Computed values

According to HSE06@PBE, the Na$_{3}$HF$_{2}$(001) surface (space group C2/m) (12.7 Å slab) has a computed band gap E$_{g}$ of 4.7 eV.

At the PBE0@PBE level, GaB$_{2}$N$_{2}$As (space group Cm) shows a computed band gap E$_{g}$ of 1.6 eV.

According to GGA-PBEsol, Ga$_{3}$PBi$_{2}$ (space group Imm2) has a computed band gap E$_{g}$ of 0.0 eV.

As measured, SnSSe (alloy, P-3m1) has a band gap of 1.59 eV (nanostructure, diffuse reflectance). At the PBE+D3(BJ) level, a two-dimensional (2D) nanosheet of SnSSe (space group C2/m) (thickness of 2 layers) shows a computed band gap E$_{g}$ of 0.8 eV.

According to HSE06@PBE, the vacancy-ordered double perovskite Rb$_{2}$SnBr$_{6}$(111) surface (space group Fm$\bar{3}$m) (12.3 Å slab) has a computed band gap E$_{g}$ of 2.6 eV.

At the r²SCAN level, the GaAl$_{2}$P$_{2}$As(010) surface (space group Imm2) (17.8 Å slab) shows a computed band gap E$_{g}$ of 1.3 eV.

According to GGA-PBE, In$_{2}$NAs (space group Pmc2$_{1}$) has a computed band gap E$_{g}$ of 0.0 eV.

As measured, bulk Pd (Fm-3m) has a band gap of 0 eV (a metal, no gap). According to GGA-PBE, the Pd(111) surface (space group Fm$\bar{3}$m) (15.9 Å slab) has a computed band gap E$_{g}$ of 0.0 eV.

According to DFT-LDA, BiSb3SeS2Te3 (space group Cm) has a computed band gap E$_{g}$ of 0.5 eV.

At the HSE06@PBE level, a two-dimensional (2D) nanosheet of Nb$_{2}$SeS$_{3}$Br$_{4}$ (space group Cm) (thickness of 3 layers) shows a computed band gap E$_{g}$ of 2.1 eV.

At the HSE06@PBE level, a two-dimensional (2D) nanosheet of SnPtS$_{2}$Se$_{2}$ (space group Pm) (thickness of 2 layers) shows a computed band gap E$_{g}$ of 1.5 eV.

Experimentally, bulk Si (Fd-3m) has a band gap of 1.11 eV (300 K). At the HSE06@PBE level, the (001) surface of diamond cubic Si (space group Fd-3m) (5.4 Å film, hydrogen-capped) shows a computed band gap E$_{g}$ of 2.7 eV.

At the HSE06@PBE level, BaSrPbHfO6 (space group F-43m) shows a computed band gap E$_{g}$ of 4.2 eV.

At the GGA-PBE level, GeSiO$_{4}$ (space group P2$_{1}$/c) shows a computed band gap E$_{g}$ of 2.4 eV.

Experimentally, bulk EuS (NaCl-type (B1), Fm-3m) has a band gap of 1.72 eV (powder, 300 K, optical absorption). At the GGA-PBEsol level, the (110) surface of EuS (space group Fm-3m) (12.1 Å film) shows a computed band gap E$_{g}$ of 0.0 eV.

At the optB86b-vdW level, the IrNi$_{2}$Cu(110) surface (space group Pmmm) (8.5 Å slab) shows a computed band gap E$_{g}$ of 0.0 eV.